r2SCAN gives Ni₂LuSi₂ in I4/mmm an electronic density of states near the Fermi level (within about 0.2 eV) of 0.577 states/eV per atom. LDA gives Al₂TaW in P4/mmm an electronic density of states near the Fermi level (within about 0.2 eV) of 0.603 states/eV per atom and an average Fermi velocity of 4.778 10⁵ m/s. PBE gives hexagonal ReB2 in P63/mmc an electronic density of states near the Fermi level (within about 0.2 eV) of 0.213 states/eV per atom. r2SCAN predicts that GaAuLi₂ in F-43m has an electronic density of states near the Fermi level (within about 0.2 eV) of 0.285 states/eV per atom and an average Fermi velocity of 10.82 10⁵ m/s. PBE predicts that rock-salt ScAs in Fm-3m (under an applied pressure of 8 GPa) has an electronic density of states near the Fermi level (within about 0.2 eV) of 0.136 states/eV per atom, a polarization-averaged intraband plasma energy of 3.256 eV and a ρ0λ averaged over transport directions of 35.56 10⁻¹⁶ Ω m². AM05+SOC gives AuNa in Fd-3m an electronic density of states near the Fermi level (within about 0.2 eV) of 0.309 states/eV per atom and an average Fermi velocity of 7.324 10⁵ m/s. r2SCAN gives L12 Zn₃Nb in Pm-3m an electronic density of states near the Fermi level (within about 0.2 eV) of 0.331 states/eV per atom and an average Fermi velocity of 5.684 10⁵ m/s. LDA gives Al₂InP₂Sb in P3m1 an electronic density of states near the Fermi level (within about 0.2 eV) of 0.143 states/eV per atom. PBEsol gives α-Ta₂C in P-3m1 an electronic density of states near the Fermi level (within about 0.2 eV) of 0.232 states/eV per atom, an average Fermi velocity of 4.414 10⁵ m/s, a polarization-averaged intraband plasma energy of 3.590 eV, an ωp (basal plane) of 3.454 eV, a ħω_p,c of 3.847 eV and a ρ0λ averaged over transport directions of 22.66 10⁻¹⁶ Ω m². LDA gives TiNaS₂ in R-3m an electronic density of states near the Fermi level (within about 0.2 eV) of 0.599 states/eV per atom and an average Fermi velocity of 3.216 10⁵ m/s. PBE predicts that ZrHfCSi in P4/mmm has an electronic density of states near the Fermi level (within about 0.2 eV) of 0.189 states/eV per atom and an average Fermi velocity of 4.314 10⁵ m/s. In experiments on MoB2 (phase not stated) at ambient pressure, the Young's modulus is 569 GPa. PBEsol gives AlB2-type MoB₂ (under an applied pressure of 10 GPa) an electronic density of states near the Fermi level (within about 0.2 eV) of 0.467 states/eV per atom, an average Fermi velocity of 6.748 10⁵ m/s, a GH of 184.6 GPa, a Hill Young's modulus EH of 472.9 GPa, a c11 of 667.8 GPa and a c12 of 166.7 GPa. PBEsol predicts that NbMoGe4 in P4/mmm has an electronic density of states near the Fermi level (within about 0.2 eV) of 0.319 states/eV per atom, a GH of 132.5 GPa, a Hill Young's modulus EH of 314.5 GPa, a c11 of 275.9 GPa, a c12 of 132.0 GPa and a c13 of 85.46 GPa. WC predicts that VWN₂ in P-6m2 has an electronic density of states near the Fermi level (within about 0.2 eV) of 0.472 states/eV per atom and an average Fermi velocity of 4.415 10⁵ m/s. WC predicts that LiAlGe in P4/nmm (remark: doubtful) has an electronic density of states near the Fermi level (within about 0.2 eV) of 0.159 states/eV per atom. PBE predicts that AuCu3-type In₃Y in Pm-3m has an electronic density of states near the Fermi level (within about 0.2 eV) of 0.449 states/eV per atom and an average Fermi velocity of 7.382 10⁵ m/s. revPBE gives NbWGeSi₃ in P4mm an electronic density of states near the Fermi level (within about 0.2 eV) of 0.242 states/eV per atom. PW91 predicts that PdAuInSb in P3m1 (lattice fixed to that of InAuCuSb) has an electronic density of states near the Fermi level (within about 0.2 eV) of 0.439 states/eV per atom and an average Fermi velocity of 7.349 10⁵ m/s. In experiments on unstrained In (I4/mmm), the plasma energy is 10.9 eV (unrestricted Drude plus two-Lorentz fit). r2SCAN gives face-centered tetragonal In ((001) biaxial strain, ε = +1%) an electronic density of states near the Fermi level (within about 0.2 eV) of 0.440 states/eV per atom, an average Fermi velocity of 15.65 10⁵ m/s, a polarization-averaged intraband plasma energy of 10.83 eV, an ωp (basal plane) of 11.04 eV, a ħω_p,c of 10.39 eV and a ρ0λ averaged over transport directions of 7.053 10⁻¹⁶ Ω m². SCAN gives fcc Li an electronic density of states near the Fermi level (within about 0.2 eV) of 0.465 states/eV per atom and an average Fermi velocity of 8.497 10⁵ m/s. r2SCAN predicts that InAgAu in F-43m has an electronic density of states near the Fermi level (within about 0.2 eV) of 0.374 states/eV per atom, an average Fermi velocity of 11.68 10⁵ m/s, a polarization-averaged intraband plasma energy of 8.209 eV and a ρ0λ averaged over transport directions of 9.231 10⁻¹⁶ Ω m². LDA (VWN) gives Au2Bi in Fd-3m an electronic density of states near the Fermi level (within about 0.2 eV) of 0.222 states/eV per atom. PBE gives face-centered cubic Re an electronic density of states near the Fermi level (within about 0.2 eV) of 0.837 states/eV per atom, an average Fermi velocity of 7.459 10⁵ m/s, a polarization-averaged intraband plasma energy of 9.687 eV and a ρ0λ averaged over transport directions of 4.427 10⁻¹⁶ Ω m². r2SCAN gives ordered Zr₀.₅Hf₀.₅C in P4/mmm (lattice fixed to that of ZrTaC₂) an electronic density of states near the Fermi level (within about 0.2 eV) of 0.118 states/eV per atom, a GH of 210.1 GPa, a Hill Young's modulus EH of 512.5 GPa, a c11 of 565.5 GPa, a c12 of 198.2 GPa and a c13 of 138.1 GPa.